Calculated properties

Task: estimate the rMS-RPBEl result for tetragonal C4Ta2TiW (I-4m2) (remark: doubtful: it includes the strain energy of another functional's geometry).
Answer: formation enthalpy -0.50 eV per atom

Task: estimate the DFT-r2SCAN result for the (110) face of cubic InNiTiZn (F-43m) (8.7 Å thick film).
Answer: mean density of states in a window of roughly ±0.2 eV centred on EF 0.432 states/eV per atom

Q: What does r2SCAN+rVV10 give for a neutral Ti-on-Nb antisite defect in rhombohedral C5HfNbTi3 (R3m) (relative to the pure elements, supercell of 40 atoms)?
A: The energy of formation is -0.68 eV.

Q: What does optB86b-vdW give for a neutral Ni interstitial in tetragonal Co2NiTe4 (I41/amd) (relative to the pure elements, supercell of 28 atoms) (remark: doubtful: it includes the strain energy of another functional's geometry)?
A: The energy of formation is 0.42 eV.

Task: estimate the DFT-r2SCAN result for a neutral Ir vacancy defect in orthorhombic Al2Co5Ir (Amm2) (supercell of 32 atoms).
Answer: mean density of states in a window of roughly ±0.4 eV centred on EF 0.819 states/eV per atom, spin polarisation near the Fermi level -62.76 %, net spin magnetic moment per cell 33.06 Bohr magnetons and largest local magnetic moment (spin contribution) 1.971 Bohr magnetons

Q: What does BLYP give for monoclinic ordered PdGe0.5Si0.5 (P21) (remark: doubtful: it includes the strain energy of another functional's geometry)?
A: The formation enthalpy is -0.08 eV per atom.

Q: What does DFT-HSE06 give for a Mn atom occupying a Cr lattice site in rhombohedral Al3CrO8Zn2 (R-3m) (1/4 substitution)?
A: The lattice parameter along the a axis is 5.730 Å, the lattice constant c is 14.26 Å, the average bond length at the dopant site (6 nearest neighbors) is 1.999 Å and the relative change in volume per atom is 0.216 %.

Task: estimate the mBEEF result for As substituting for Te in NbTeBr3 (P2/c) (1 in 8) (remark: doubtful: it includes the strain energy of another functional's geometry).
Answer: substitution energy E_sub 0.53 eV

Q: What does DFT-r2SCAN give for monoclinic Ba6FO5 (C2/m)?
A: The lattice parameter along the a axis is 6.782 Å, the lattice parameter b is 11.75 Å, the lattice constant c is 6.782 Å, the density ρ is 6.020 g/cm3, the average nearest-neighbor distance is 2.699 Å and the angle between the a and c axes of the conventional cell is 109.6 degrees.

Q: What does DFT-HSE06 give for the (110) face of monoclinic Cl6K2Pu (C2/m) (11.7 Å thick film)?
A: The largest local magnetic moment (spin contribution) is 3.915 Bohr magnetons.

Task: estimate the DFT-HSE06 result for a Pb atom occupying a Ga lattice site (site 2 of 2) in tetragonal ordered In0.5Ga0.5As (I-42m) (25% Pb doping).
Answer: calculated E_LUMO − E_HOMO 0.000 eV

Q: What does DFT-PBEsol give for the (101) face of tetragonal Co3FeGa2 (P4/mmm) (5.4 Å thick film)?
A: The work function is 4.29 eV.

Task: estimate the DFT-PBEsol result for a neutral S vacancy defect (next to 3 Cd and 1 Hg) in rhombohedral ordered Cd0.25Hg0.5Zn0.25S (R3m) (relative to the pure elements, supercell of 32 atoms).
Answer: energy of formation 1.96 eV

Task: estimate the DFT-HSE06 result for the (0001) face of rhombohedral Co2Se3 (R-3c) (5.2 Å thick film).
Answer: net magnetic moment μ 0.40 Bohr magnetons per atom

Q: What does rev-vdW-DF2 give for monoclinic ordered In0.75Ga0.25Se0.5S0.5 (Cm)?
A: The formation enthalpy is -0.53 eV per atom.

Q: What does optB88-vdW give for the (11-20) face of trigonal ordered Ba0.5Sr0.5PtGa (P-3m1) (6.5 Å thick film)?
A: The work function is 3.19 eV.

Q: What does DFT-PBEsol give for the (001) face of tetragonal NbTi (P4/nmm) (19.3 Å thick film)?
A: The work function is 3.42 eV.

Q: What does SG4 give for monoclinic HfSe3 (P21/m)?
A: The calculated largest spacing between adjacent energy levels near the Fermi level is 0.228 eV and the calculated E_LUMO − E_HOMO is 0.228 eV.
Experimentally, HfSe3 (P21/m) has a band gap of 1.02 eV.

Q: What does r2SCAN+SOC give for a neutral Al interstitial in orthorhombic AlLa2Si (Amm2) (supercell of 48 atoms)?
A: The mean density of states in a window of roughly ±0.4 eV centred on EF is 0.745 states/eV per atom.

Q: What does MS-PBEl give for a Hf atom occupying a Ta lattice site in tetragonal Al2Ru3Ta (P4/mmm) (1/4 substitution)?
A: The mean density of states in a window of roughly ±0.4 eV centred on EF is 0.435 states/eV per atom.

Task: estimate the DFT-r2SCAN result for a neutral Pd-on-Sb antisite in Pd3Sb2S2 (I213) (28-atom cell) (remark: doubtful: the cells may differ in a second way, such as a distortion that only some of them made, so their differences needn't come from the stated change).
Answer: largest displacement magnitude among host-lattice atoms 0.591 Å

Task: estimate the DFT-HSE06 result for Zr substituting for Sc (site 1 of 3) in Sc6AlN7 (I4/mmm) (16.7% Zr).
Answer: calculated E_LUMO − E_HOMO 0.000 eV

Q: What does DFT-PBEsol give for the (010) face of monoclinic Ag2Cr2S6Sn (C2/m) (10.7 Å thick film)?
A: The net magnetic moment μ is 0.55 Bohr magnetons per atom.

Task: estimate the N12 result for the (001) surface of CdSe (P42/mnm) (10.8 Å film).
Answer: ionization potential 5.36 eV
Experimentally, CdSe (wurtzite, P63mc) has an ionisation energy of 6.62 eV (photothreshold).